Fe2VS4 [Fdd2]
functional: r2SCAN+rVV10
highest magnetic moment on any atom: 3.45 μ_B
spontaneous magnetization: 0.00 T
Fermi-level spin polarization magnitude: 0.0 %
E(lowest non-FM order) − E(FM): -171.4 meV per magnetic atom

TiFeCo4Ge2 [R-3m]
functional: r2SCAN
highest magnetic moment on any atom: 3.09 μ_B
spontaneous magnetization: 0.98 T
Fermi-level spin polarization magnitude: 100 %
E(lowest non-FM order) − E(FM): 52 meV per magnetic atom

Mn3N2 [R-3c]
functional: r2SCAN
highest magnetic moment on any atom: 3.35 μ_B
spontaneous magnetization: 0.00 T
Fermi-level spin polarization magnitude: 0.0 %
E(lowest non-FM order) − E(FM): -386 meV per magnetic atom
lab value: Mn3N2 (I4/mmm): ordered moment 3.4 μB (for Mn, 11 K, neutron powder diffraction)

Li4GeV2SiO10 [P-4m2]
functional: r2SCAN+U
highest magnetic moment on any atom: 0.71 μ_B
spontaneous magnetization: 0.00 T
E(lowest non-FM order) − E(FM): -1 meV per magnetic atom

CsFeF5 [P4/m]
functional: r2SCAN+U
highest magnetic moment on any atom: 3.25 μ_B
spontaneous magnetization: 0.00 T
E(lowest non-FM order) − E(FM): -89 meV per magnetic atom

Fe3Cr3O8 [C2/m]
functional: r2SCAN+U
highest magnetic moment on any atom: 3.99 μ_B
spontaneous magnetization: 0.00 T
E(lowest non-FM order) − E(FM): -58 meV per magnetic atom

Ba2NiRuO6 [Fm-3m]
functional: r2SCAN
highest magnetic moment on any atom: 1.68 μ_B
spontaneous magnetization: 0.36 T
Fermi-level spin polarization magnitude: 100 %
E(lowest non-FM order) − E(FM): 12 meV per magnetic atom

Cs2MgCrH6 [P-3m1]
functional: r2SCAN
highest magnetic moment on any atom: 1.48 μ_B
spontaneous magnetization: 0.00 T
E(lowest non-FM order) − E(FM): -3 meV per magnetic atom

Sr2CoO3Br [P21/m]
functional: r2SCAN+U+rVV10
highest magnetic moment on any atom: 2.77 μ_B
spontaneous magnetization: 0.00 T
E(lowest non-FM order) − E(FM): -210 meV per magnetic atom

NaSrTiRuO6 [C2/m]
functional: r2SCAN+rVV10
highest magnetic moment on any atom: 1.42 μ_B
spontaneous magnetization: 0.00 T
E(lowest non-FM order) − E(FM): -127 meV per magnetic atom

GaVF6 [R-3]
functional: r2SCAN+rVV10
remark: the magnetic order is undecided
highest magnetic moment on any atom: 1.54 μ_B
spontaneous magnetization: 0.25 T
E(lowest non-FM order) − E(FM): 0.0 meV per magnetic atom

MnV2O4 [Fd-3m]
functional: PBE
highest magnetic moment on any atom: 3.70 μ_B
spontaneous magnetization: 0.15 T
Fermi-level spin polarization magnitude: 99 %
E(lowest non-FM order) − E(FM): -106 meV per magnetic atom
lab value: ordered moment 4.2 μB (for Mn, roughly, at 5 K, by neutron diffraction, on a powder), saturation moment per atom 0.3 μB (spinel)

KLaTc2O6 [Cmcm]
functional: r2SCAN
highest magnetic moment on any atom: 1.48 μ_B
spontaneous magnetization: 0.00 T
E(lowest non-FM order) − E(FM): -343 meV per magnetic atom

CaCuFe2O5 [Cmcm]
functional: r2SCAN
highest magnetic moment on any atom: 3.74 μ_B
spontaneous magnetization: 0.00 T
E(lowest non-FM order) − E(FM): -62 meV per magnetic atom

Li3Ni4Al3O10 [P2/m]
functional: r2SCAN+U
highest magnetic moment on any atom: 1.65 μ_B
spontaneous magnetization: 0.00 T
E(lowest non-FM order) − E(FM): -115 meV per magnetic atom

CrPt4CuZn4 [P4mm]
functional: PBE
highest magnetic moment on any atom: 2.86 μ_B
spontaneous magnetization: 0.00 T
Fermi-level spin polarization magnitude: 0.0 %
E(lowest non-FM order) − E(FM): -421 meV per magnetic atom

wolframite-type FeVO4 [P2/c]
functional: r2SCAN+U
highest magnetic moment on any atom: 3.91 μ_B
spontaneous magnetization: 0.00 T
E(lowest non-FM order) − E(FM): -28 meV per magnetic atom
lab value: FeVO4 (P-1): ordered moment 4.51 μB (for Fe, the largest of three sites, along the ellipse's major axis, at 2 K, by neutron diffraction)

Co(OH)2 [P212121]
functional: r2SCAN+rVV10
highest magnetic moment on any atom: 2.39 μ_B
spontaneous magnetization: 0.00 T
E(lowest non-FM order) − E(FM): -42 meV per magnetic atom

Co2Rh4GaGe [R-3m]
functional: PBE
highest magnetic moment on any atom: 1.87 μ_B
spontaneous magnetization: 0.59 T
Fermi-level spin polarization magnitude: 76 %
E(lowest non-FM order) − E(FM): 87 meV per magnetic atom

LaNiAcO4 [I4mm]
functional: r2SCAN+U
highest magnetic moment on any atom: 1.60 μ_B
spontaneous magnetization: 0.00 T
E(lowest non-FM order) − E(FM): -123 meV per magnetic atom

ReFeAl4 [F222]
functional: r2SCAN
highest magnetic moment on any atom: 1.82 μ_B
spontaneous magnetization: 0.00 T
Fermi-level spin polarization magnitude: 0.0 %
E(lowest non-FM order) − E(FM): -5 meV per magnetic atom

CuCrO(AsO4) [C2/c]
functional: r2SCAN+U
highest magnetic moment on any atom: 2.43 μ_B
spontaneous magnetization: 0.26 T
E(lowest non-FM order) − E(FM): -28 meV per magnetic atom

Cs2AgNiF6 [C2/m]
functional: r2SCAN+U
highest magnetic moment on any atom: 1.74 μ_B
spontaneous magnetization: 0.07 T
E(lowest non-FM order) − E(FM): -6 meV per magnetic atom

CrRuCl6 [P2/c]
functional: r2SCAN+U
remark: the magnetic order is undecided
highest magnetic moment on any atom: 2.75 μ_B
spontaneous magnetization: 0.00 T
E(lowest non-FM order) − E(FM): 0.0 meV per magnetic atom